Simulation summary

Compound	Space group	Case	Method	Result	expt.
trigonal BaK₂MnO₈V₂	P3̄m1, trigonal	biaxially strained by -2% in the (112̄0) plane	GGA-PBEsol	magnetic moment 0.36 μ_B/atom	-
MgHg3Se2Te2	Cmm2	-	GGA-PBEsol	V/N 31.1 Å^3/atom	-
Ir3Au5	P4/mmm	-	r²SCAN	V/N 16.2 Å^3/atom	-
Ga2AlB2P5	R3m	-	GGA-PBEsol	ΔHf -0.21 eV per atom	-
C4H4GaI3N2	P-1	-	HSE06+D3(BJ)	calculated Eg (direct) 3.346 eV	-
rhombohedral Li₃Na₂P₂Rb	R3̄m, rhombohedral	-	GGA-PBEsol	calculated VBM–CBM gap 0.88 eV	-
tetragonal Bi₂ClGdO₄	P4/mmm, tetragonal	biaxially strained by -1% in the (001) plane	GGA-PBEsol	V/N 16.4 Å^3/atom	unstrained Bi2ClGdO4 (P4/mmm): volume = 16.75 Å³/atom (diffraction)
rhombohedral C₆H₁₂N₃OP	R3m, rhombohedral	under an applied pressure of 8 GPa	MS1	calculated Eg (direct) 4.862 eV	-